DFT results

stannite-type silver zinc tin sulfide, vanadium replacing tin, site fraction 1/4
functional: HSE06
computed maximum bandgap in the neighbourhood of the Fermi energy: 1.409 eV
computed E<sub>LUMO</sub> − E<sub>HOMO</sub>: 1.409 eV
total spin moment m<sub>s</sub> of the cell: 1 Bohr magnetons
largest atomic spin magnetic moment: 1.079 Bohr magnetons

chalcopyrite zinc germanium arsenide, Se<sub>Zn</sub>, site fraction 1/16
functional: HSE06
computed maximum bandgap in the neighbourhood of the Fermi energy: 0.936 eV
computed E<sub>LUMO</sub> − E<sub>HOMO</sub>: 0.936 eV
experiment: undoped ZnGeAs2 (chalcopyrite, I-42d): band gap 1.15 eV (at Γ)

Al4PAsSb2 (space group Pmm2)
functional: DD-RSH-CAM
computed maximum bandgap in the neighbourhood of the Fermi energy: 1.210 eV
computed E<sub>LUMO</sub> − E<sub>HOMO</sub>: 1.210 eV

magnesium germanium phosphide (MgGeP<sub>2</sub>) (space group I-42d), Mn<sub>Ge</sub>, site fraction 1/8
functional: HSE06
computed maximum bandgap in the neighbourhood of the Fermi energy: 0.949 eV
computed E<sub>LUMO</sub> − E<sub>HOMO</sub>: 0.000 eV
total spin moment m<sub>s</sub> of the cell: 3 Bohr magnetons
largest atomic spin magnetic moment: 3.639 Bohr magnetons
experiment: undoped MgGeP2 (sphalerite, F-43m): band gap 2.0 eV

Cd8S3Se5 (space group P3m1), neutral Se interstitial, 48-atom cell
functional: HSE06
computed maximum bandgap in the neighbourhood of the Fermi energy: 1.540 eV
computed E<sub>LUMO</sub> − E<sub>HOMO</sub>: 1.540 eV

ZrSi<sub>3</sub>O<sub>8</sub> (space group Cmmm)
functional: PBEsol
computed maximum bandgap in the neighbourhood of the Fermi energy: 2.848 eV
computed E<sub>LUMO</sub> − E<sub>HOMO</sub>: 2.848 eV

alpha-lead dioxide, C<sub>O</sub>, site fraction 1/16
functional: PBEsol+D3(BJ)
computed maximum bandgap in the neighbourhood of the Fermi energy: 0.306 eV
computed E<sub>LUMO</sub> − E<sub>HOMO</sub>: 0.306 eV
experiment: undoped PbO2 (β, P42/mnm): optical gap 1.7 eV

InAl3Sb4 (space group R3m)
functional: LDA
computed maximum bandgap in the neighbourhood of the Fermi energy: 0.556 eV
computed E<sub>LUMO</sub> − E<sub>HOMO</sub>: 0.556 eV

cadmium iodide (CdI<sub>2</sub>), nanosheet
functional: HSE03
computed maximum bandgap in the neighbourhood of the Fermi energy: 3.264 eV
computed E<sub>LUMO</sub> − E<sub>HOMO</sub>: 3.264 eV

YRhH<sub>6</sub> (space group R-3m), Sr<sub>Y</sub>, site fraction 1/8
functional: HSE06
computed maximum bandgap in the neighbourhood of the Fermi energy: 1.808 eV
computed E<sub>LUMO</sub> − E<sub>HOMO</sub>: 0.000 eV

NaZn<sub>7</sub>O<sub>8</sub> (space group P-4m2), pair in the far arrangement
functional: HSE06
computed maximum bandgap in the neighbourhood of the Fermi energy: 2.720 eV
computed E<sub>LUMO</sub> − E<sub>HOMO</sub>: 0.000 eV

Zn<sub>4</sub>HfSnO<sub>8</sub> (space group P2/m), O<sub>i</sub><sup>0</sup>, cell size N<sub>atoms</sub> = 28
functional: MS-PBEl
computed maximum bandgap in the neighbourhood of the Fermi energy: 1.795 eV
computed E<sub>LUMO</sub> − E<sub>HOMO</sub>: 1.795 eV

In<sub>4</sub>Ga<sub>2</sub>P<sub>5</sub>As (space group Pm), V<sub>Ga</sub><sup>0</sup> (next to 4 P), cell size N<sub>atoms</sub> = 24
functional: TASK
remark: doubtful: the moment doesn't fit the electron count, so bands are partly filled on this k-mesh
computed maximum bandgap in the neighbourhood of the Fermi energy: 1.222 eV
computed E<sub>LUMO</sub> − E<sub>HOMO</sub>: 0.000 eV

BeCd<sub>4</sub>Te<sub>5</sub> (space group I-4), Zn<sub>Cd</sub>, site fraction 1/12
functional: r²SCAN
computed maximum bandgap in the neighbourhood of the Fermi energy: 1.603 eV
computed E<sub>LUMO</sub> − E<sub>HOMO</sub>: 1.603 eV

Ba<sub>3</sub>Sb<sub>2</sub>O (space group Pbam)
functional: HSE06
computed maximum bandgap in the neighbourhood of the Fermi energy: 0.918 eV
computed E<sub>LUMO</sub> − E<sub>HOMO</sub>: 0.918 eV

NiGaAlO4 (space group Imma), neutral Ga-on-Ni antisite, 28-atom cell
functional: HSE06
remark: not the ground state; doubtful: the moment doesn't fit the electron count, so bands are partly filled on this k-mesh
computed maximum bandgap in the neighbourhood of the Fermi energy: 3.107 eV
computed E<sub>LUMO</sub> − E<sub>HOMO</sub>: 0.000 eV
total spin moment m<sub>s</sub> of the cell: 5.5 Bohr magnetons
largest atomic spin magnetic moment: 1.658 Bohr magnetons

indium monosulfide (InS) (space group Pnnm), Rh<sub>In</sub>, site fraction 1/16
functional: HSE06
computed maximum bandgap in the neighbourhood of the Fermi energy: 1.773 eV
computed E<sub>LUMO</sub> − E<sub>HOMO</sub>: 1.773 eV
experiment: undoped InS (orthorhombic, Pnnm): band gap 1.9 eV

In<sub>3</sub>Al<sub>3</sub>PSb<sub>5</sub> (space group P3m1)
functional: HSE06
computed maximum bandgap in the neighbourhood of the Fermi energy: 0.293 eV
computed E<sub>LUMO</sub> − E<sub>HOMO</sub>: 0.293 eV

monoclinic zirconium dioxide (space group P2<sub>1</sub>/c), Si<sub>O</sub> (3-fold site), site fraction 1/16
functional: HSE06
computed maximum bandgap in the neighbourhood of the Fermi energy: 2.397 eV
computed E<sub>LUMO</sub> − E<sub>HOMO</sub>: 1.782 eV
experiment: undoped ZrO2 (P21/c): band gap 5.5 eV

K<sub>2</sub>CdPbO<sub>4</sub> (space group P2/m)
functional: DD-RSH-CAM
remark: doubtful
computed maximum bandgap in the neighbourhood of the Fermi energy: 3.497 eV

La<sub>5</sub>AlSe<sub>8</sub> (space group I-4), P<sub>Se</sub> (site 1 of 2), site fraction 1/16
functional: r²SCAN
computed maximum bandgap in the neighbourhood of the Fermi energy: 0.632 eV
computed E<sub>LUMO</sub> − E<sub>HOMO</sub>: 0.000 eV

silver aluminium selenide (AgAlSe<sub>2</sub>) (space group P3m1)
functional: HSE06
computed maximum bandgap in the neighbourhood of the Fermi energy: 1.881 eV
computed E<sub>LUMO</sub> − E<sub>HOMO</sub>: 1.881 eV
experiment: AgAlSe2 (I-42d): band gap 2.7 eV (powder, diffuse reflectance)

YGe<sub>2</sub>TaO<sub>8</sub> (space group I-4), Li<sub>i</sub><sup>0</sup>, cell size N<sub>atoms</sub> = 24
functional: vdW-DF2
computed maximum bandgap in the neighbourhood of the Fermi energy: 3.303 eV
computed E<sub>LUMO</sub> − E<sub>HOMO</sub>: 0.000 eV

Co2B2O5 (space group P-1), Fe substituting for Co (site 2 of 2), 1 in 8
functional: HSE06
computed maximum bandgap in the neighbourhood of the Fermi energy: 3.383 eV
computed E<sub>LUMO</sub> − E<sub>HOMO</sub>: 3.383 eV
total spin moment m<sub>s</sub> of the cell: 25 Bohr magnetons
largest atomic spin magnetic moment: 3.571 Bohr magnetons

bridgmanite (MgSiO3) (space group Pnma), Br substituting for O (4-fold site), 1 in 24
functional: vdW-DF2
computed maximum bandgap in the neighbourhood of the Fermi energy: 4.544 eV
computed E<sub>LUMO</sub> − E<sub>HOMO</sub>: 0.000 eV
experiment: undoped MgSiO3 (enstatite, Pbca): band gap 8.8 eV (300 K, normal-incidence specular reflectance)

Ruddlesden-Popper Ba2SnO4 (space group I4/mmm), Be substituting for Sn, 1 in 5
functional: PBEsol
computed maximum bandgap in the neighbourhood of the Fermi energy: 2.884 eV
computed E<sub>LUMO</sub> − E<sub>HOMO</sub>: 0.000 eV

magnesium telluride (MgTe) (space group R3m)
functional: HLE17
computed maximum bandgap in the neighbourhood of the Fermi energy: 3.323 eV
computed E<sub>LUMO</sub> − E<sub>HOMO</sub>: 3.323 eV
experiment: MgTe (F-43m): band gap 3.67 eV (2 K)

calcium selenite (CaSeO<sub>3</sub>) (space group P2<sub>1</sub>/c), In<sub>Se</sub>, site fraction 1/8
functional: HISS
remark: doubtful
computed maximum bandgap in the neighbourhood of the Fermi energy: 3.076 eV

Sr2CuO2Cl (space group R-3m), neutral O vacancy, 24-atom cell
functional: TASK
computed maximum bandgap in the neighbourhood of the Fermi energy: 2.276 eV
computed E<sub>LUMO</sub> − E<sub>HOMO</sub>: 2.276 eV

InAl<sub>3</sub>PAs<sub>3</sub> (space group Pm), Si<sub>P</sub> (site 2 of 2), site fraction 1/4
functional: HSE06
computed maximum bandgap in the neighbourhood of the Fermi energy: 1.618 eV
computed E<sub>LUMO</sub> − E<sub>HOMO</sub>: 0.000 eV

NiAs-type BaO (space group P63/mmc), Rb substituting for Ba, 1 in 18
functional: HSE06
computed maximum bandgap in the neighbourhood of the Fermi energy: 3.881 eV
computed E<sub>LUMO</sub> − E<sub>HOMO</sub>: 0.000 eV
total spin moment m<sub>s</sub> of the cell: 1 Bohr magnetons
largest atomic spin magnetic moment: 0.078 Bohr magnetons
experiment: undoped BaO (Fm-3m): band gap 4.2 eV (single crystal)

NaLa<sub>2</sub>TaO<sub>6</sub> (space group R3), F<sub>O</sub> (site 1 of 2), site fraction 1/24
functional: HSE06
computed maximum bandgap in the neighbourhood of the Fermi energy: 4.324 eV
computed E<sub>LUMO</sub> − E<sub>HOMO</sub>: 1.526 eV
total spin moment m<sub>s</sub> of the cell: 1 Bohr magnetons
largest atomic spin magnetic moment: 0.350 Bohr magnetons